Simulation summary

Calculations on the lanthanum titanium gallium sulfide La₂TiGaS₆ (space group Fm3̄m) with DFT-PBE (remark: doubtful: it includes the strain energy of another functional's geometry) yield a formation energy of -1.3 eV per atom.
Calculations on GaBNAs (space group Pmm2) with revTPSS (remark: doubtful: it includes the strain energy of another functional's geometry) yield a formation energy of 0.0 eV per atom.
Calculations on the silver gold sulfide AgAuS (space group Cmcm) with PBEsol+D3 yield a formation energy of 0.0 eV per atom.
Experiment gives CuCl2 (C2/m) a formation enthalpy of -220.1 kJ/mol (298 K). With MACE-MPA-0 (machine-learned potential), we obtain for the copper chloride CuCl₂ (space group Fm3̄m) (remark: doubtful: it includes the strain energy of another functional's geometry) a formation energy of -0.2 eV per atom.
Calculations on a two-dimensional crystal of WSeTe with SevenNet-0 (machine-learned potential) yield a formation energy of -0.4 eV per atom.
When AlSb (F-43m) is measured, the formation enthalpy is -50.4 kJ/mol. Calculations on wurtzite AlSb with DFT-PBEsol yield a formation energy of -0.1 eV per atom.
With SevenNet-0 (machine-learned potential), we obtain for TiTaCSi (space group R3m) a formation energy of -0.8 eV per atom.
Calculations on PtNiSi (space group F-43m) with WC (remark: doubtful: it includes the strain energy of another functional's geometry) yield a formation energy of -0.2 eV per atom.
With MACE-MPA-0 (machine-learned potential), we obtain for the lead scandium niobium oxide Pb₂ScNbO₆ (space group P4/mmm) a formation energy of -2.4 eV per atom.
Calculations on the calcium scandium zirconium oxide CaSc₂ZrO₆ (space group P2₁/c) with MACE-MPA-0 (machine-learned potential) yield a formation energy of -3.4 eV per atom.
With DFT-PBE, we obtain for TaNb₄CN₄ (space group Amm2) a formation energy of -1.0 eV per atom.
With DFT-PBEsol, we obtain for the Hf-Mn compound HfMn (space group P6̄m2) (remark: not the ground state) a formation energy of 0.4 eV per atom.
Calculations on LiAgP2S6 (space group C2) with DFT-PBE (remark: doubtful: it includes the strain energy of another functional's geometry) yield a formation energy of -0.4 eV per atom.
With PBE+D3(BJ), we obtain for CdSn3Zn2O6 (space group P4mm) a formation energy of -1.1 eV per atom.
Calculations on Ag4OI2 (space group I4/mmm) with DFT-PBE (remark: doubtful: it includes the strain energy of another functional's geometry) yield a formation energy of -0.1 eV per atom.
Calculations on Zr3Al3C5 (space group P63/mmc) with PET-MAD-S 1.6 (machine-learned potential) yield a formation energy of -0.7 eV per atom.